Calculated properties

Q: What does HSE06 give for wolframite-type scandium niobate (space group P2/c, No. 13)?
A: The theoretical least direct gap is 5.17 eV and the theoretical band gap with spin-orbit coupling is 5.13 eV.
In the lab, it shows a band gap of 4.8 eV (monoclinic wolframite-type, powder, UV-vis diffuse reflectance).

Q: What does HSE06 give for C12H10Cl2N6O8 (space group P-1)?
A: The theoretical least direct gap is 2.99 eV and the theoretical band gap with spin-orbit coupling is 2.99 eV.

Q: What does HSE06 give for Li3SrP2 (space group C2/m)?
A: The theoretical least direct gap is 1.37 eV and the theoretical band gap with spin-orbit coupling is 0.88 eV.

Q: What does GW (G₀W₀@r2SCAN) give for GeTe2 (germanium ditelluride) (space group I-42d, No. 122)?
A: The theoretical least direct gap is 1.72 eV, the quasiparticle weight at valence top is 0.75, the quasiparticle weight at conduction bottom is 0.77, the theoretical band gap with spin-orbit coupling is 0.80 eV and the theoretical least direct gap with spin-orbit coupling is 1.45 eV.
In the lab, GeTe2 (phase not stated) shows an optical gap of 0.82 eV (film, annealed at 100 °C, partly crystallised, Tauc plot).